PBE run on MgCdZnO3 (No. 8), (0 1 0) surface plane, 8.3 Å thick layer finished: calculated energy gap = 1.33 eV
r2SCAN run on InB2N3 (No. 8) finished: calculated energy gap = 0.00 eV
optB88-vdW run on HfTaS2Se2 (Pm), sheet, 2 layers finished: calculated energy gap = 0.00 eV
PBE0@PBE run on CdCl2 (No. 166), free-standing 2D crystal, 2-layer stack finished: calculated energy gap = 5.81 eV [experimental value: bulk CdCl2 (R-3m): band gap 6.4 eV (single crystal, near-normal-incidence reflectance)]
HSE06@PBE run on InGaSSe (No. 160) finished: calculated energy gap = 1.35 eV
HSE06 run on InN, (10-10) surface plane, 15.5 Å thick layer finished: calculated energy gap = 0.77 eV [experimental value: bulk InN (P63mc): band gap 0.7 eV (300 K, direct)]
WC run on TaNSe (P21/c) finished: calculated energy gap = 0.00 eV
PBE+D3(BJ) run on AlB3P2As2 (No. 160), (11-20) surface plane, 5.1 Å thick layer finished: calculated energy gap = 0.00 eV